Task: estimate the r2SCAN+rVV10 result for SrTeI (P21/c, monoclinic).
Answer: largest principal effective mass of holes 4.24 m0, energy separation between the highest and second-highest valence bands at the VBM k-point 0.00 eV, smallest splitting between the lowest and next conduction bands near the conduction band minimum 0.00 eV, closest approach in energy of the top valence band to the next lower band around the VBM 0.00 eV and mean effective mass m* of the heavier charge carrier 0.51 m0

Q: What does r2SCAN+rVV10 give for PtGa4Ge3Te6 (P-3m1)?
A: The cell volume per atom is 28 Å^3/atom.

Task: estimate the isotropic Eliashberg theory in PBEsol result for LuZrGe (P4/nmm, tetragonal).
Answer: isotropic Migdal–Eliashberg critical temperature 0.5 K

Task: estimate the an independent-particle absorption spectrum (r2SCAN+rVV10, shifted to HSE06's gap) result for PtBr2F2 (Cmmm, orthorhombic).
Answer: refractive-index anisotropy at 589 nm 1.029, index of refraction at 589 nm 2.64 and calculated optical absorption edge minus bandgap 0.81 eV

Q: What does DFT (r2SCAN) give for Mg6HfAlB4 (P-6m2, hexagonal)?
A: The crystallographic density D_x is 3.53 g/cm^3, the energy above the convex hull of competing phases is 48 meV per atom, the atomization energy per atom is 4.02 eV per atom and the density of states at the Fermi energy is 0.28 per eV per atom.

Q: What does a calculation of masses (PBEsol's bands fitted to HSE06's, without spin-orbit coupling) give for SrMg5As4 (P-3m1, trigonal) (carriers: electrons)?
A: The minimum same-k energy spacing from the lowest conduction band to the next near the conduction band minimum in HSE06 is 0.14 eV.

Q: What does DFT (r2SCAN) give for NaVO2(OH)2 (Fdd2)?
A: The magnetic moment is 0.0 μB per atom.

Q: What does PBEsol, at 300 K with vibrations give for Ba4Bi3 (I-43d)?
A: The atomic volume at room temperature with phonon contributions (PBEsol) is 41.91 Å^3/atom.
In the lab, it shows a volume of 41.94 Å³/atom (diffraction).

Task: estimate the r2SCAN+rVV10 result for NaSn2F5 (P-1).
Answer: crystallographic density D_x 4.73 g/cm^3 and atomization energy per atom 4.15 eV per atom
In experiments on NaSn2F5 (tetragonal), the density is 4.24 g/cm³ (293 K).

Q: What does DFT (r2SCAN) give for MgPt2Cd (P4/mmm, tetragonal)?
A: The E_form is -0.7 eV per atom.

Task: estimate the r2SCAN+rVV10, from the optical spectrum result for 3R-TaSe2 (R3m).
Answer: free-carrier plasma energy 2.11 eV
In experiments on TaSe2 (P63/mmc), the plasma energy is 0.746 eV (single crystal, along c, polarised reflectivity).

Task: estimate the r2SCAN+rVV10 result for Cs2I5Br (Cm, monoclinic).
Answer: crystallographic density D_x 4.44 g/cm^3, energy above the convex hull of competing phases 70 meV per atom and atomization energy per atom 2.23 eV per atom

Q: What does DFT (r2SCAN) give for Bi4Ti3O12 (Cc, monoclinic)?
A: The E_form is -2.3 eV per atom.

Q: What does DFT (r2SCAN) give for Li7Pb5 (P4/mmm, tetragonal)?
A: The cell volume per atom is 21 Å^3/atom.

Task: estimate the a calculation of effective masses (r2SCAN on HSE06's structure, without spin-orbit coupling) result for KLiO (Cmce, orthorhombic).
Answer: average hole effective mass 3.82 m0, electron density-of-states effective mass 0.48 m0, lightest principal electron mass 0.38 m0, electron effective mass in the heaviest direction 0.55 m0, energy separation to the next conduction band at the CBM 1.35 eV and density of states effective mass of holes m_dh 15.74 m0

Q: What does DFT (r2SCAN) give for LuFe2B6 (Immm, orthorhombic)?
A: The crystallographic density D_x is 7.46 g/cm^3, the energy above the convex hull of competing phases is 40 meV per atom, the atomization energy per atom is 6.08 eV per atom and the density of states at the Fermi energy is 0.23 per eV per atom.

Q: What does DFT (r2SCAN) give for Cr3Si-type Mo3Si?
A: The E_form is -0.3 eV per atom.
Measurements on it find a formation enthalpy of -125.2 kJ/mol (single crystal, 298 K).

Q: What does r2SCAN+rVV10 give for Pb(SCN)Cl (Pnma)?
A: The calculated minimum direct band gap is 3.38 eV.

Q: What does r2SCAN+rVV10 give for YHF (R-3m)?
A: The crystallographic density D_x is 4.85 g/cm^3, the energy above the convex hull of competing phases is 64 meV per atom, the atomization energy per atom is 4.89 eV per atom and the density of states at the Fermi energy is 0.16 per eV per atom.

Q: What does DD-r2SCANH with spin-orbit coupling give for CsNbMoO6 (Imma, orthorhombic)?
A: The DD-r²SCANH direct–fundamental gap difference E_g,dir − E_g is 0.15 eV.

Q: What does DFT (r2SCAN) give for CsBa3SnBi (R3m)?
A: The cell volume per atom is 53 Å^3/atom.

Q: What does DFT (r2SCAN) give for CaNi2B2 (I4/mmm, tetragonal)?
A: The magnetic moment is 0.1 μB per atom.

Task: estimate the r2SCAN, for the best-conducting or the mean polarisation result for Hf3ZrSn2C2 (P3m1).
Answer: lowest plasmon energy for the electric field along the most conductive direction or averaged over directions 17.99 eV

Q: What does phonons alone in r2SCAN, at 300 K give for PrPd6Si4 (P-6m2, hexagonal)?
A: The mean free path of conduction electrons at room temperature with the r2SCAN meta-GGA is 6.7 nm.

Q: What does a calculation of effective masses (r2SCAN on HSE06+D3's structure, without spin-orbit coupling) give for AlGeSe (P-3m1)?
A: The hole effective mass in the lightest direction is 0.26 m0, the energy separation between the highest and second-highest valence bands at the VBM k-point is 0.00 eV, the smallest splitting between the lowest and next conduction bands near the conduction band minimum is 0.22 eV and the closest approach in energy of the top valence band to the next lower band around the VBM is 0.00 eV.

Q: What does linear response in r2SCAN give for Li3MgB4 (P-6m2)?
A: The λ_e-ph is 0.54.

Q: What does rev-vdW-DF2 give for LuAsSe (P4/nmm, tetragonal)?
A: The cell volume per atom is 21 Å^3/atom.

Q: What does r2SCAN+rVV10 give for Cs2LiRhCl6 (P-3m1)?
A: The magnetic moment is 0.0 μB per atom.

Q: What does r2SCAN, harmonic give for K2SrZnBi2 (R-3m, rhombohedral) (element: Sr)?
A: The r2SCAN-calculated lowest optical vibrational frequency at Γ (minus sign for imaginary modes) is 40 cm⁻¹, the ω_max(Γ) (r2SCAN, no LO-TO splitting) is 238 cm⁻¹, the minimum r2SCAN phonon frequency at cell-doubling zone-boundary points (negative if imaginary) is 17 cm⁻¹, the r2SCAN most negative phonon frequency (0 if no imaginary modes) is 0 cm⁻¹, the highest frequency in the r²SCAN phonon dispersion is 247 cm⁻¹ and the centre of gravity of the r²SCAN vibrational density of states is 87 cm⁻¹.

Task: estimate the Boltzmann equation in PET-MAD, on a structure that the potential relaxed and DFT didn't result for SrSe3 (P-421m, tetragonal) (temperature: 300).
Answer: MLIP-BTE fraction of phonon thermal conductivity arising from intermode tunneling at room temperature 16 %, τ_4ph⁻¹/τ_tot⁻¹ for heat-carrying phonons at room temperature (machine-learned potential, Boltzmann equation) 9 % and phonon mean free path at which the normalized cumulative κ_L reaches 0.5 (BTE with an MLFF, T = 300 K) 7.2 nm

Q: What does DFT (r2SCAN) give for Ba4PtSe3 (R-3m, rhombohedral)?
A: The ε_∞ is 5.68.

Q: What does r2SCAN+rVV10 give for YZrNbN3 (R3m, rhombohedral)?
A: The magnetic moment is 0.0 μB per atom.